First-principles data

compound & space group & measured & theory & remark & formation energy [eV atom⁻¹] \\
\hline
Ba4Zn2Al intermetallic & R-3m, rhombohedral & - & MACE-MPA-0 (machine-learned potential) & - & -0.08 \\
S7Sn3TeZr & P3m1, trigonal & - & rev-vdW-DF2 & - & -0.73 \\
ordered Mg0.25Cd0.5Hg0.25Te & P3m1, trigonal & - & PET-OMat-S (machine-learned potential) & - & -0.49 \\
YO2 & I41/amd & - & MACE-MPA-0 (machine-learned potential) & - & -2.72 \\
IrCo3Ni intermetallic & Imm2, orthorhombic & - & MACE-MPA-0 (machine-learned potential) & - & 0.05 \\
CaAg2 intermetallic & P6/mmm, hexagonal & CaAg2 (Imma): formation enthalpy -72 kJ/mol (by solution calorimetry) & PET-OMat-S (machine-learned potential) & - & -0.28 \\
HfZr2N (hafnium zirconium nitride) & Cmmm, orthorhombic & - & DFT-HSE06 & doubtful: it includes the strain energy of another functional's geometry & -1.02 \\
Ti5Se6Te4 & P-3m1 & - & rev-vdW-DF2 & doubtful: it includes the strain energy of another functional's geometry & -0.99 \\
Y6Ga2O (yttrium gallium oxide) & Fm-3m, cubic & - & DFT-r2SCAN & - & -0.95 \\
MgYAg2 intermetallic & P63/mmc, hexagonal & - & DFT-PBEsol & - & -0.32 \\
MoRuCu intermetallic & I4mm, tetragonal & - & DFT-HSE06 & doubtful: it includes the strain energy of another functional's geometry & 0.20 \\
Ru3Pt2PdNi6 intermetallic & Pmm2, orthorhombic & - & SevenNet-l3i5 (machine-learned potential) & - & 0.09 \\
HfTi3S8 & C2/m & - & DFT-PBEsol & - & -1.30 \\
ordered In0.8Ga0.2P0.2Sb0.8 & Imm2, orthorhombic & - & SevenNet-0 (machine-learned potential) & - & -0.12 \\
La2LuScO6 (lanthanum lutetium scandium oxide) & P-6m2, hexagonal & - & DFT-PBEsol & - & -3.30 \\
Co2Rh3NiAl6 intermetallic & Pm, monoclinic & - & OFR2 & doubtful: it includes the strain energy of another functional's geometry & -0.82 \\
Al2GaGePtSc3Sn & Ima2, orthorhombic & - & DFT (LDA) & doubtful: it includes the strain energy of another functional's geometry & -0.83 \\
Ta4ReTe10 (tantalum rhenium telluride) & Cm, monoclinic & - & DFT-PBEsol & doubtful: it includes the strain energy of another functional's geometry & -0.32 \\
Fe3Al4 & I4/mmm & - & SevenNet-l3i5 (machine-learned potential) & - & -0.31 \\
C2H6Cd & P21/c, monoclinic & - & MACE-MPA-0 (machine-learned potential) & doubtful: it includes the strain energy of another functional's geometry & -0.09 \\
FMg6NSi2 & Fm-3m, cubic & - & WC & - & -0.77 \\
C17H10N5O8Se4 & P-1, triclinic & - & HSE06+D3(BJ) & doubtful: the cell isn't fully relaxed & -0.05 \\
CH6F6N3P & R-3m & - & r2SCAN+D4 & - & -1.47 \\
Cu2LiS3SeTa & Imm2, orthorhombic & - & DFT-r2SCAN & - & -0.91 \\